{"formula": "orthorhombic ordered Si0.5Ge0.5", "sg": "Iba2, orthorhombic", "xc": "LDA", "D(E) averaged from about 0.4 eV below to about 0.4 eV above EF [states/eV per atom]": 0.196}
{"formula": "orthorhombic Bi2Li9Sb", "sg": "Immm, orthorhombic", "case": "(001) face, 21.0 Å film", "xc": "r²SCAN", "surface energy γ [J m⁻²]": 0.56}
{"formula": "orthorhombic PtSi", "sg": "Pnma", "case": "(001) surface, 6.0 Å film", "xc": "PBE", "E_vac − EF [eV]": 4.70, "expt.": "PtSi (Pnma): work function 5.4 eV (300 K)"}
{"formula": "orthorhombic MoW2Ge2Si4", "sg": "Fmm2, orthorhombic", "case": "neutral Ge-on-Si antisite (GeSi) (next to 4 Ge, 1 Mo, 1 Si and 4 W), 27-atom cell, from the pure elements", "xc": "r²SCAN", "formation enthalpy [eV]": 0.64}
{"formula": "AlSb", "sg": "F-43m", "case": "(110) surface, 8.7 Å film", "xc": "RPBE", "CBM depth below vacuum [eV]": 4.06, "expt.": "electron affinity 3.65 eV (single crystal, (110) face, photoelectric threshold minus gap)"}
{"formula": "trigonal ordered Sc0.25In0.25Al0.5N", "sg": "P3m1, trigonal", "xc": "LDA", "remark": "doubtful: it includes the strain energy of another functional's geometry", "formation enthalpy [eV atom⁻¹]": -1.31}
{"formula": "monoclinic Sc4YN5", "sg": "C2/m, monoclinic", "xc": "PBE", "remark": "doubtful: it includes the strain energy of another functional's geometry", "formation enthalpy [eV atom⁻¹]": -1.91}
{"formula": "trigonal In3P2As", "sg": "P3m1, trigonal", "case": "neutral As-on-In antisite (AsIn) (next to 3 As and 1 P), 24-atom cell, from the pure elements", "xc": "r²SCAN", "formation enthalpy [eV]": 2.10}
{"formula": "orthorhombic Ga3PAs2", "sg": "Imm2, orthorhombic", "case": "(010) face, 5.9 Å film", "xc": "PBE+D3", "CBM depth below vacuum [eV]": 4.72}
{"formula": "cubic cadmium fluoride", "xc": "PBEsol", "calculated Eg (direct) [eV]": 3.251, "expt.": "smallest direct gap 8.4 eV"}
{"formula": "zinc-blende GaP", "sg": "F-43m", "case": "(110) surface, 7.7 Å film", "xc": "MS2", "ionization potential (IP) [eV]": 5.63, "expt.": "ionisation energy 6.01 eV ((110) face)"}
{"formula": "monoclinic W3Ge2Si4", "sg": "C2/m, monoclinic", "case": "(100) face, 6.0 Å film", "xc": "PBEsol", "average nearest-neighbor distance [Å]": 2.425, "separation of the film's two opposite outermost atomic planes [Å]": 5.378, "shortest nearest-neighbor distance [Å]": 2.326}